{"compound": "Al3SbAs2", "space_group": "No. 156", "system": "under +2.25% shear between [11-20] and [1-100]", "method": "PET-OMat-S (machine-learned potential)", "remark": "without LO-TO splitting", "highest optical phonon frequency at Γ [cm^-1]": 355}
{"compound": "IrRhAl2 intermetallic", "space_group": "No. 123", "method": "PBEsol", "remark": "without LO-TO splitting", "highest optical phonon frequency at Γ [cm^-1]": 346}
{"compound": "LaYRu6Sn4 intermetallic", "space_group": "No. 191", "method": "PET-OMat-S (machine-learned potential)", "remark": "without LO-TO splitting", "highest optical phonon frequency at Γ [cm^-1]": 267}
{"compound": "GaTe (gallium telluride)", "system": "two-dimensional (2D) nanosheet", "method": "r2SCAN+D3(BJ)", "remark": "without LO-TO splitting", "highest optical phonon frequency at Γ [cm^-1]": 294}
{"compound": "YSiGeNbSe8", "space_group": "No. 119", "method": "MACE-MPA-0 (machine-learned potential)", "remark": "without LO-TO splitting", "highest optical phonon frequency at Γ [cm^-1]": 390}
{"compound": "zinc-blende Si0.5Ge0.5", "method": "PET-MAD-S 1.6 (machine-learned potential)", "remark": "without LO-TO splitting", "highest optical phonon frequency at Γ [cm^-1]": 411, "observed": "Si0.5Ge0.5 (diamond-type random alloy, Fd-3m): highest zone-centre phonon = 490 cm⁻¹ (film, 300 K, Raman scattering)"}
{"compound": "MgTiO3 (magnesium titanium oxide)", "space_group": "No. 99", "method": "SevenNet-l3i5+D3(BJ) (machine-learned potential)", "remark": "without LO-TO splitting", "highest optical phonon frequency at Γ [cm^-1]": 821, "observed": "MgTiO3 (R-3): highest zone-centre phonon = 714 cm⁻¹ (powder, 293 K, Raman spectroscopy)"}
{"compound": "Sc3BN4", "space_group": "No. 36", "method": "r2SCAN", "remark": "without LO-TO splitting", "highest optical phonon frequency at Γ [cm^-1]": 1047}